Measurements on AlN (F-43m) find a smallest direct gap of 5.93 eV (film, spectroscopic ellipsometry). r²SCANh gives AlN [P-6m2] a calculated smallest direct gap of 2.921 eV. DFT-PBE predicts that Sc2TiSiO7 [Cm, #8] (-1.2% biaxial strain in the (001) plane) has an energy relative to the unstrained cell of 2.759 meV/atom and a mean in-plane stress, positive in tension of -2.744 GPa. DFT-r2SCAN gives TiSiO4 [P2, #3] (-1.2% uniaxial strain along [010]) an energy relative to the unstrained cell of 0.399 meV/atom and a uniaxial stress, positive in tension of -0.725 GPa. DFT-PBEsol predicts that a sheet of TiSSe (remark: without LO-TO splitting) has a highest zone-center phonon frequency of 370 cm⁻¹. DFT-PBEsol predicts that Au3Cu5Sn8 [Pm, #6] (+3% uniaxial strain along [001]) has a lattice constant a of 7.180 Å, a lattice constant b of 4.192 Å, a lattice constant c of 10.70 Å, a density of 9.580 g/cm³, a mean distance to the nearest neighbour of 2.646 Å and a shortest distance from Au to its first shell of neighbours of 2.642 Å. DFT (LDA) gives Si3Ge2Sn [P3m1, #156] a formation energy of 0.09 eV per atom. In the lab, GaAs0.75P0.25 (alloy, F-43m) shows a band gap of 1.72 eV (film, photoluminescence). GW (G0W0@PBE) predicts that ordered GaAs0.75P0.25 [P-43m, #215] has a calculated smallest direct gap of 1.215 eV. DFT-PBEsol predicts that Tl5Cl9 [R-3c, #167] (at 6 GPa) has a hole mass (harmonic mean over directions) of 1.882 m_e.